According to DFT (r2SCAN), MoS3SeTi [Cm] (in the TiZrS3Se lattice) has a net spin moment of 0.3 μ_B/atom. At the hybrid DFT (HSE06) level, BFe [Pnma] (in the VB lattice) shows a net spin moment of 1.5 μ_B/atom. As measured, unstrained BFe (BFe type, Pnma) has a saturation moment per atom of 0.56 μB (bulk magnetic measurements). At the v2-sregTM level, Au2ScTi [P4/mmm] shows a net spin moment of 0.3 μ_B/atom. According to WC, CoPt8 [I4/mmm] has a net spin moment of 0.4 μ_B/atom. At the DFT-PBEsol level, AlNi5 [Cmmm] shows a net spin moment of 0.2 μ_B/atom. According to DFT-PBEsol, CaO6OsRu [P312] (remark: doubtful) has a net spin moment of 0.0 μ_B/atom. According to WC, Co4HfV3 [Im-3m] has a net spin moment of 0.9 μ_B/atom. At the WC level, Br2GdI [Cmcm] shows a net spin moment of 1.8 μ_B/atom. According to optB88-vdW, CoMn2Sn [F-43m] (remark: doubtful: the run may have ended in a false, metastable or unconverged electronic or spin state) has a net spin moment of 1.9 μ_B/atom. In the lab, it shows a saturation moment per atom of 0.745 μB (polycrystal, 5 K, SQUID). At the hybrid DFT (HSE06) level, BCRh6Sm2 [Fm-3m] shows a net spin moment of 0.9 μ_B/atom. According to MGGAC, Fe2GdSi2 [I4/mmm] has a net spin moment of 2.2 μ_B/atom. At the PBEsol+SOC level, S2V [R3m] shows a net spin moment of 0.2 μ_B/atom. According to optB86b-vdW, Cl2F2V [P2/c] (external pressure of 4.5 GPa) has a net spin moment of 0.2 μ_B/atom. According to PBEsol+U, IrMoO6Ru [P3m1] (-1% equibiaxial strain in (0001)) has a net spin moment of 0.2 μ_B/atom. According to hybrid DFT (HSE06), CaNi4O8 [R-3m] (+1% equibiaxial strain in (0001)) has a net spin moment of 0.2 μ_B/atom. According to PBEsol+SOC, Sr2Mn2OTe2F2 [I4/mmm] has a net spin moment of 0.0 μ_B/atom.